First-principles data

Formula & Space group & System & Functional & Remark & Result & experiment \\
\hline
LaCd$_4$Ba & F$\bar{4}$3m & - & DFT (PBEsol) & - & volume 26.7 Å³/atom & - \\
ordered W$_{0.5}$Mo$_{0.5}$S$_2$ & P$\bar{6}$m2 & - & PBEsol0 & - & theoretical smallest direct gap 2.629 eV & W0.5Mo0.5S2 (alloy, P63/mmc): smallest direct gap = 1.85 eV (photoluminescence) \\
LaScGaN3 & P3m1 & - & DFT-LDA & - & theoretical band gap 0.66 eV & - \\
WSe$_2$ (tungsten diselenide) & - & free-standing 2D crystal & DFT-LDA & - & mean distance to the nearest neighbour 2.507 Å; height between the outermost atoms 3.330 Å; lattice constant a 3.247 Å; mean distance from the Se site to its 3 nearest neighbours 2.507 Å & - \\
SnZn$_3$Pd$_3$Ge & Pm & (001) in-plane biaxial strain of +3.6% & DFT (PBE) & - & density of states within about 0.2 eV of the Fermi level 0.319 states/eV per atom & - \\
BiFeI & Pmn2$_1$ & -2.25% strain along [001], no Poisson relaxation & PET-OMat-S (machine-learned potential) & - & energy relative to the unstrained cell 5.896 meV/atom; uniaxial stress, positive in tension -3.277 GPa & - \\
Na2Mg2CS & P4mm & - & DFT (PBEsol) & without LO-TO splitting & highest zone-center phonon frequency 495 cm-1 & - \\
BaPbSn2O6 & Amm2 & - & DFT (PBE) & - & formation energy -1.77 eV/atom & - \\
KBiHf2Se6 & P4/mmm & - & DFT (PBE) & - & formation energy -0.81 eV/atom & - \\
RuCoNiSi6 & Imm2 & - & DFT (PBEsol) & - & formation energy -0.44 eV/atom & - \\
Ta$_2$ZrC$_3$ & P$\bar{3}$m1 & under uniaxial strain of +2.4% in the [0001] direction & r2SCAN meta-GGA & - & mean transverse strain -0.560 % & - \\
cotunnite-type strontium hydride & - & - & DFT (PBE) & - & longest distance from H to its first shell of neighbours 3.041 Å & - \\
NaSbTe2 & R-3m & +2.4% uniaxial strain along [0001] & PBE+D3(BJ) & doubtful & lowest optical phonon at the zone centre (negative if imaginary) 86.89 cm⁻¹ & - \\
S1 Se1 Te4 Zn6 & P3, No. 143 & - & SevenNet-l3i5 (machine-learned potential) & - & elastic constant C44 16.03 GPa; Poisson's ratio (Hill average) 0.328; longitudinal speed of sound in a polycrystal 3.760 km/s; transverse speed of sound in a polycrystal 1.902 km/s; elastic Debye temperature 211.7 K & - \\
PdIn & Pm-3m & +3% biaxial strain in the (001) plane & DFT (PBE) & - & theoretical band gap 0.00 eV & unstrained PdIn (B2, Pm-3m): band gap = 0 eV (a metal, no gap) \\
GaAgSSe & Pm & - & PBEsol+D3 & - & density of states within about 0.2 eV of the Fermi level 0.349 states/eV per atom & - \\
ZnCd$_2$MgO$_4$ & P3m1 & - & revPBE & - & theoretical smallest direct gap 0.269 eV & - \\
MnAu$_4$O$_4$ & I$\bar{4}$2m & under uniaxial strain of +0.75% in the [001] direction & DFT (PBE) & - & mean transverse strain -0.293 % & - \\
ordered Ge$_{0.5}$Si$_{0.5}$O$_2$ & C2 & - & HSE06 hybrid DFT & - & theoretical smallest direct gap 6.250 eV & - \\
InSc$_2$YN$_4$ & R3m & (0001) in-plane biaxial strain of +0.75% & DFT (PBE) & - & mean electron effective mass 0.43 m_e & - \\
bulk Janus 3R-MoSSe & - & - & DFT-LDA & - & formation energy -0.90 eV/atom & - \\
Ni$_3$PtSiGe$_3$ & Pm & (001) in-plane biaxial strain of +1.6% & MS2 & - & density of states within about 0.2 eV of the Fermi level 0.281 states/eV per atom & - \\
ordered Sc$_{0.5}$Al$_{0.5}$N & Cm & -1.5% biaxial strain in (010), no Poisson relaxation & DFT (PBEsol) & - & theoretical smallest direct gap 3.313 eV & - \\
Al$_2$NP & R3m & (0001) in-plane biaxial strain of -1.2% & PET-OMat-S+D3(BJ) (machine-learned potential) & - & volume 14.5 Å³/atom & - \\